CaTl2I4 (C2/m, monoclinic), -1.2% uniaxial deformation along [010] by HSE => theoretical min. direct gap 3.547 eV
CsNaCdO2 (C2/m, monoclinic) by GGA-PBEsol => theoretical min. direct gap 1.410 eV
SrCu2SiSe2Te2 (C2, monoclinic) by HSE => theoretical min. direct gap 1.928 eV
RbMgAuTe2 (Cmme, orthorhombic) by HSE => theoretical min. direct gap 3.059 eV
Ga4S4TeSe (Imm2, orthorhombic), same cell size and shape as Al4S4TeSe by HSE => theoretical min. direct gap 3.104 eV
Na4ZnAs2 (R-3m, rhombohedral), -2.4% isotropic strain within the (0001) plane by AK13 => theoretical min. direct gap 2.764 eV
SrBr3 (P-1, triclinic) by GW (G0W0@r²SCAN) => theoretical min. direct gap 3.812 eV
CdHgZn5S7 (R3m, rhombohedral) by HSE => theoretical min. direct gap 1.971 eV
MoN2 (P63/mmc, hexagonal), at p = 15 GPa by r²SCAN => theoretical min. direct gap 1.435 eV
Ba2AuO2F (R-3m) by DD-RSH-CAM => theoretical min. direct gap 5.088 eV
TiS2 (P21/c, monoclinic) by r²SCANh => theoretical min. direct gap 1.147 eV
RbAlTe2 (C2/c, monoclinic), same cell size and shape as CsAlTe2 by LC-ωPBE => theoretical min. direct gap 7.441 eV
GaAl4As5 (Cm, monoclinic) by r²SCAN => theoretical min. direct gap 2.208 eV
Tl2BaSn2Te4 (C2/m, monoclinic) by HSE => theoretical min. direct gap 1.163 eV
In5P4Sb (I-4m2, tetragonal) by GGA-PBEsol (remark: doubtful: the gap is so narrow that the bands may be crossed or inverted) => theoretical min. direct gap 0.017 eV
Hf2TiS6 (P-3m1) by TASK => theoretical min. direct gap 1.041 eV
orthorhombic tridymite (SiO2) (C2221, orthorhombic), +1% isotropic strain within the (001) plane by TM => theoretical min. direct gap 5.494 eV; vs measured: unstrained SiO2 (P42/mnm): optical gap 8.75 eV (single crystal, 290 K, optical absorption threshold)
Cs2ZrBr5I (I4mm) by HSE => theoretical min. direct gap 3.456 eV
InBN2 (P-4m2, tetragonal), +1.5% isotropic strain within the (110) plane by HSE => theoretical min. direct gap 1.782 eV
BN (Fmm2, orthorhombic), under biaxial strain of +2% in the (010) plane, other dimensions fixed by HSE => theoretical min. direct gap 5.733 eV; vs measured: BN (hexagonal (h-BN), P63/mmc): smallest direct gap 6.45 eV (film, doped, 300 K, photocurrent excitation spectroscopy)
In3PAs2 (P3m1, trigonal) by r²SCAN => theoretical min. direct gap 0.329 eV; vs measured: In3PAs2 (alloy, F-43m): band gap 0.7 eV (0 K, transmission edge and photoluminescence)
Rb2KAt3 (P-3m1) by WC => theoretical min. direct gap 2.921 eV
CdZnSeTe (R3m, rhombohedral) by DD-RSH-CAM => theoretical min. direct gap 1.774 eV
BeZn3S4 (P-43m, cubic) by MGGAC => theoretical min. direct gap 4.025 eV